{"formula": "tetragonal CsKMgS2", "sg": "P-4m2", "xc": "PET-OMAD-S (machine-learned potential)", "second-order elastic constant C44 [GPa]": 8.61, "Hill-averaged Poisson ratio": 0.352}
{"formula": "trigonal Co2NBr", "sg": "P3m1", "xc": "PET-OMat-S (machine-learned potential)", "second-order elastic constant C44 [GPa]": 23.96, "Hill-averaged Poisson ratio": 0.262, "speed of sound (longitudinal, polycrystalline) [km/s]": 3.747, "isotropic aggregate VS [km/s]": 2.129, "elastic-constant Debye temperature TD [K]": 290.9}
{"formula": "rhombohedral ZnSiN2", "sg": "R3m", "xc": "PET-OMAD-S (machine-learned potential)", "second-order elastic constant C44 [GPa]": 74.80}
{"formula": "rhombohedral TlGa3AlAs5", "sg": "R3m", "xc": "GFN1-xTB (tight binding)", "second-order elastic constant C44 [GPa]": 19.09, "Hill-averaged Poisson ratio": 0.303, "speed of sound (longitudinal, polycrystalline) [km/s]": 3.874, "isotropic aggregate VS [km/s]": 2.061, "elastic-constant Debye temperature TD [K]": 233.2}
{"formula": "cubic MnFePd6", "sg": "Fm-3m", "xc": "PBE", "second-order elastic constant C44 [GPa]": 90.10, "largest on-site spin moment [μ_B]": 3.926, "Hill-averaged Poisson ratio": 0.330, "speed of sound (longitudinal, polycrystalline) [km/s]": 4.831, "isotropic aggregate VS [km/s]": 2.434, "elastic-constant Debye temperature TD [K]": 330.4}
{"formula": "tetragonal Pb2SnNbO6", "sg": "P4/mmm", "xc": "SevenNet-l3i5 (machine-learned potential)", "second-order elastic constant C44 [GPa]": 45.89}
{"formula": "HfW2N3", "sg": "I4/mmm", "xc": "MACE-MPA-0 (machine-learned potential)", "second-order elastic constant C44 [GPa]": 42.18, "Hill-averaged Poisson ratio": 0.373, "speed of sound (longitudinal, polycrystalline) [km/s]": 5.574, "isotropic aggregate VS [km/s]": 2.507, "elastic-constant Debye temperature TD [K]": 377.6}
{"formula": "rhombohedral ordered Cs0.5Na0.5F", "sg": "R-3m", "xc": "SevenNet-0 (machine-learned potential)", "second-order elastic constant C44 [GPa]": 13.81, "Hill-averaged Poisson ratio": 0.335, "speed of sound (longitudinal, polycrystalline) [km/s]": 3.119, "isotropic aggregate VS [km/s]": 1.554, "elastic-constant Debye temperature TD [K]": 190.8}
{"formula": "tetragonal ordered PbS0.2Se0.8", "sg": "I4/mmm", "xc": "MACE-MPA-0 (machine-learned potential)", "second-order elastic constant C44 [GPa]": 14.29, "Hill-averaged Poisson ratio": 0.287, "speed of sound (longitudinal, polycrystalline) [km/s]": 3.089, "isotropic aggregate VS [km/s]": 1.689, "elastic-constant Debye temperature TD [K]": 181.2}
{"formula": "tetragonal Ca3GaN3", "sg": "P4/mmm", "xc": "MACE-MPA-0 (machine-learned potential)", "second-order elastic constant C44 [GPa]": 31.73}
{"formula": "LaZn", "sg": "Pm-3m", "xc": "PBEsol", "second-order elastic constant C44 [GPa]": 39.79, "Hill-averaged Poisson ratio": 0.281, "speed of sound (longitudinal, polycrystalline) [km/s]": 3.642, "isotropic aggregate VS [km/s]": 2.008, "elastic-constant Debye temperature TD [K]": 227.6}
{"formula": "B2 RuAl", "case": "on the lattice of RuGa", "xc": "revPBE", "second-order elastic constant C44 [GPa]": 104.7, "Hill-averaged Poisson ratio": 0.261, "speed of sound (longitudinal, polycrystalline) [km/s]": 6.102, "isotropic aggregate VS [km/s]": 3.469, "elastic-constant Debye temperature TD [K]": 473.7, "expt.": "unstrained RuAl (Pm-3m): Poisson's ratio 0.28 (polycrystal, experimental column of Table 8)"}